In experiments on GaAs (zincblende, F-43m), the band gap is 1.42 eV (298 K). With hybrid DFT (HSE06), we obtain for wurtzite gallium arsenide [P6<sub>3</sub>mc] a computed lowest direct bandgap of 1.160 eV. Calculations on Al3N2P [P3m1] with DFT (LDA) yield a cell volume per atom of 13 Å³ per atom. In experiments on TiO2 (I41/amd), the electron mass is 1 m_e (anatase, single crystal). With DFT-PBE, we obtain for anatase (titanium dioxide) an average electron effective mass of 0.58 mₑ. With DFT (LDA), we obtain for Co<sub>2</sub>GeSi [P2<sub>1</sub>/c] (remark: doubtful: it includes the strain energy of another functional's geometry) an enthalpy of formation of -0.5 eV/atom. With DFT (LDA), we obtain for TiInO<sub>3</sub> [R3c] a mass per unit volume of 6.376 g/cm^3, an average nearest-neighbor distance ⟨d<sub>NN</sub>⟩ of 1.989 Å, an a-axis length of 5.406 Å, a c-axis lattice parameter of 13.01 Å and an avg. NN distance at the In site (6 neighbors) of 2.317 Å. With r2SCAN+D3(BJ), we obtain for yttrium monobromide [P-3m1] (on the lattice of YI) an elastic stiffness coefficient c<sub>44</sub> of 1.74 GPa. With SevenNet-l3i5+D3(BJ) (machine-learned potential), we obtain for ScGa<sub>2</sub>AlN<sub>4</sub> [P-42m] a cell volume per atom of 12 Å³ per atom. Calculations on Cd<sub>6</sub>PAs<sub>3</sub> [R-3m] with DFT-PBEsol yield an a-axis length of 8.789 Å, a c-axis lattice parameter of 11.07 Å, a mass per unit volume of 6.256 g/cm^3 and an average nearest-neighbor distance ⟨d<sub>NN</sub>⟩ of 2.675 Å. Calculations on AuInSn<sub>2</sub> [P-3m1] with DFT-PBEsol yield a cell volume per atom of 26 Å³ per atom. With PET-MAD-S 1.6 (machine-learned potential), we obtain for CaGe3Se2S2 [P4/mmm] a bulk modulus B of 63 GPa. When CdSe (P63mc) is measured, the volume is 28.05 Å³/atom (diffraction). With DFT-PBEsol, we obtain for wurtzite cadmium selenide [P6<sub>3</sub>mc] a cell volume per atom of 28 Å³ per atom. Experimentally, unstrained AlN (wurtzite, P63mc) has a band gap of 6.2 eV (300 K, direct). Calculations on aluminum nitride (-1% uniaxial strain along [11-20]) with HSE06@PBE yield a computed energy gap of 5.5 eV. With HSEsol, we obtain for ScAl<sub>3</sub>C<sub>3</sub> [P6<sub>3</sub>/mmc] (+2.25% biaxial strain in the (0001) plane, other dimensions held) a computed energy gap of 0.6 eV. With DFT-PBE, we obtain for In<sub>3</sub>GaP<sub>4</sub> [Amm2] a minimum optical phonon frequency ω<sub>min</sub> at the Γ point (imaginary modes negative) of 53.78 cm-1. As measured, CsCl (Pm-3m) at ambient pressure has a band gap of 8.0 eV. Calculations on alpha-CsCl [Pm-3m] (at 0.5 GPa) with DFT (r2SCAN) yield a computed energy gap of 5.8 eV. With r2SCAN+D3(BJ)-ATM, we obtain for InGaS<sub>2</sub> [P-6m2] (on the lattice of InGaSe2) a computed lowest direct bandgap of 1.056 eV. Calculations on Pb<sub>3</sub>PtS<sub>8</sub> [R-3m] with hybrid DFT (HSE06) yield a computed lowest direct bandgap of 0.842 eV. Calculations on Mn<sub>6</sub>AlSi [Pm-3] (on the lattice of Mo6AlSi) with DFT-PBE yield an average nearest-neighbor distance ⟨d<sub>NN</sub>⟩ of 2.531 Å and an avg. NN distance at the Mn site (14 neighbors) of 2.870 Å. Calculations on Fe<sub>2</sub>Co<sub>4</sub>ZnSi [R-3m] with DFT-PBEsol yield an a-axis length of 3.942 Å, a c-axis lattice parameter of 19.32 Å, a mass per unit volume of 8.446 g/cm^3 and an average nearest-neighbor distance ⟨d<sub>NN</sub>⟩ of 2.375 Å. With rev-vdW-DF2, we obtain for H<sub>2</sub>SeO<sub>4</sub> [P2<sub>1</sub>2<sub>1</sub>2<sub>1</sub>] (+0.5% uniaxial strain along [010]) a strain energy of -0.019 meV atom⁻¹ and an axial stress under uniaxial loading (tensile positive) of 0.172 GPa. Calculations on Cd<sub>2</sub>Ga<sub>2</sub>O<sub>5</sub> [P-3m1] (at 4 GPa) with vdW-DF2 yield a cell volume per atom of 12 Å³ per atom. Calculations on LiZn<sub>13</sub> [Fm-3c] with BLYP yield a computed energy gap of 0.0 eV. Calculations on Cd<sub>3</sub>ZnSe<sub>4</sub> [P2<sub>1</sub>] (+1.5% uniaxial strain along [001], other dimensions held) with DFT (r2SCAN) yield an average nearest-neighbor distance ⟨d<sub>NN</sub>⟩ of 2.567 Å, a shortest bond length from Se to its first coordination sphere of 2.467 Å and a largest Se–ligand distance in the first coordination shell of 2.695 Å. With PBE+U, we obtain for Li<sub>4</sub>Cr<sub>2</sub>O<sub>5</sub> [Fddd] a maximum local spin moment of 2.860 μ_B.